ordered ZnSe0.25Te0.5S0.25 [Cm, monoclinic] / MACE-MPA-0 (machine-learned potential) / volume 25.7 Å³ per atom
hexagonal diamond (carbon) / SCC-DFTB (tight binding) / volume 5.6 Å³ per atom [experimental value: volume 5.56 Å³/atom (diffraction)]
KCN5O2 [P21/c] / PBEsol / volume 14.4 Å³ per atom [experimental value: volume 13.94 Å³/atom (200 K, diffraction)]
MnAl (manganese aluminum) [Pm-3m, cubic], +0.8% (001) biaxial strain / SevenNet-l3i5 (machine-learned potential) / volume 12.9 Å³ per atom
Hf-Ga compound Hf5Ga3 [P63/mcm, hexagonal], +0.8% (0001) biaxial strain / SevenNet-0 (machine-learned potential) / volume 19.9 Å³ per atom [experimental value: unstrained Hf5Ga3 (P63/mcm): volume 19.48 Å³/atom (diffraction)]
W-Ta-Ni compound W2Ta3Ni [P4/mmm, tetragonal] / EAM (force field) / volume 16.1 Å³ per atom
strontium nickel hydride (Sr2NiH4) [I4/mmm, tetragonal] / vdW-DF-cx / volume 13.8 Å³ per atom
HgSb2SeSCl2 [Cm, monoclinic], -1% (100) biaxial strain / r2SCAN / volume 28.7 Å³ per atom